Task: estimate the LAK result for tetragonal FePdPt2 in #123 (+1.5% uniaxial strain along [110], other dimensions held) (remark: doubtful).
Answer: near-EF spin polarization -54.53 %

Q: What does HSE give for orthorhombic K2TaNbO6 in #44?
A: The unit cell dimension a is 5.674 angstrom, the cell length b is 7.932 angstrom, the unit-cell parameter c is 5.692 angstrom, the density ρ is 5.809 g/cm3 and the mean NN distance is 2.081 angstrom.

Task: estimate the r²SCAN result for orthorhombic CrSi2 in #70.
Answer: volume 11.6 Å^3/atom
Experiment gives CrSi2 (P6422) a volume of 12.02 Å³/atom (diffraction).

Q: What does GGA-PBEsol give for rhombohedral Hf2IrNi3 in #166?
A: The K0 is 219 GPa.

Q: What does PET-OMAD-S (machine-learned potential) give for monoclinic ordered InP0.5Sb0.5 in #8?
A: The formation energy is -0.11 eV per atom.

Q: What does r²SCAN give for tetragonal Mo5PtAl2 in #115 (on the lattice of Mo5CuAl2)?
A: The mean NN distance is 2.520 angstrom and the average distance from the Pt site to its 14 nearest neighbors is 2.863 angstrom.

Task: estimate the GGA-PBEsol result for rhombohedral MgLu2GeO6 in #148.
Answer: K0 127 GPa

Q: What does GGA-PBEsol give for tetragonal TiHfAu in #129?
A: The formation energy is -0.28 eV per atom.